Simulation summary

Q: What does DFT-PBEsol give for a 2D sheet of 3R-MoS2 (1L)?
A: The IP is 6.02 eV.
Measurements on MoS2 (2H monolayer, P63/mmc) find an ionisation energy of 6.02 eV (monolayer, UPS).

Q: What does SevenNet-l3i5 (machine-learned potential) give for AgPb3 (space group Fm-3m, no. 225)?
A: The frequency of the highest optical mode at Γ in the computed cell is 60.62 1/cm.

Q: What does DFT-PBE give for the neutral Vac(Si) defect (next to 1 Ge, 4 Si and 5 W) in W3GeSi5 (space group Fmm2, no. 42) (27-atom simulation cell)?
A: The D(E) averaged from about 0.4 eV below to about 0.4 eV above E_F is 0.333 states/eV per atom.

Q: What does DFT (r2SCAN) give for ordered Cd0.5Zn0.5Se0.5Te0.5(11-20) surface (space group R3m, no. 160) (film thickness 6.5 Å)?
A: The calculated direct band gap is 1.953 eV.

Task: estimate the PET-OMat-S (machine-learned potential) result for the neutral Va(V) defect in V2HfSi (space group Fm-3m, no. 225) (supercell size: 32 atoms, reference: pure elements).
Answer: energy of formation 0.33 eV

Task: estimate the HSE06@PBE result for ordered Cd0.5Zn0.5S0.5Se0.5(11-20) surface (space group P3m1, no. 156) (film thickness 8.0 Å).
Answer: electron affinity 3.70 eV

Task: estimate the DFT-PBE result for TaNbTeSe7 (space group P1) (remark: doubtful: it includes the strain energy of another functional's geometry).
Answer: energy of mixing ΔE_mix (reference states: TaNbTe8 and TaNbSe8, both in space group P422) 2.072 meV atom⁻¹

Q: What does DFT (LDA) give for the neutral Ni(i) defect in Co4NiSi10 (space group C2/m, no. 12) (45-atom simulation cell)?
A: The D(E) averaged from about 0.4 eV below to about 0.4 eV above E_F is 0.232 states/eV per atom.

Task: estimate the DFT-PBEsol result for rhombohedral LiNbO3(11-20) surface (space group R3c, no. 161) (film thickness 5.1 Å).
Answer: calculated band gap 3.56 eV
In the lab, bulk LiNbO3 (R3c) shows a band gap of 4.0 eV (approximate value).

Q: What does HSE06@PBE give for a 2D sheet of Bi2Te2S (space group R-3m, no. 166) (1L)?
A: The IP is 5.74 eV.

Q: What does WC give for a sheet of Pt3TeSSe4 (remark: doubtful)?
A: The electron affinity is 4.59 eV.

Task: estimate the r2SCAN+D3(BJ)-ATM result for the Sb(Te) defect (next to 3 Pt) in HfPtSe2Te2 (space group P3m1, no. 156) (sublattice concentration 1/8) (remark: doubtful: it includes the strain energy of another functional's geometry).
Answer: substitutional energy 0.43 eV